| formula | symmetry | case | experiment | functional | remark | result |
|---|---|---|---|---|---|---|
| ZnCdMgTe$_3$ | Cm | - | - | PBEsol | - | volume 31.8 Å³/atom |
| Hf$_2$Sc$_2$O$_7$ | Fd-3m | - | - | r²SCAN+D3(BJ) | without LO-TO splitting | highest zone-center phonon frequency 833 cm-1 |
| AlHg$_2$CuSe$_4$ | I-4 | - | - | PBEsol | - | lowest optical phonon at the zone centre (negative if imaginary) 30.02 cm⁻¹ |
| ZnPdRhCd | F-43m | - | - | r²SCAN+rVV10 | - | formation energy -0.38 eV/atom |
| Zr3ZnPtNiAl3 | P-6 | - | - | r2SCAN | doubtful: the average over energy may be far from the value at the Fermi level itself, and can even change the other way | density of states within about 0.2 eV of the Fermi level 0.405 states/eV per atom |
| InAgZr$_4$ | P2/m | - | - | PBEsol | - | volume 20.9 Å³/atom |
| GaInZn$_2$Ag$_4$ | Cmmm | +1.5% [001] uniaxial strain | - | HSE06 | - | lowest optical phonon at the zone centre (negative if imaginary) 36.60 cm⁻¹ |
| AgAl2S3I | Cm | - | - | MACE-MPA-0+D3(BJ) (machine-learned potential) | without LO-TO splitting | highest zone-center phonon frequency 454 cm-1 |
| CsTl2NbTe4 | I-42m | - | - | PBEsol | - | bulk modulus 16 GPa |
| beta-Ge$_3$N$_4$ | P6$_3$/m | - | Ge3N4 (Fd-3m): highest zone-centre phonon 856 cm⁻¹ (powder, Raman spectroscopy) | PBEsol | without LO-TO splitting | highest zone-center phonon frequency 890 cm-1 |
| CaPbF$_4$ | P4/mmm | - | - | PET-MAD-S 1.6+D3(BJ) (machine-learned potential) | - | bulk modulus 79 GPa |
| GaHg$_2$AgTe$_4$ | I-42m | - | - | LDA | - | bulk modulus 50 GPa |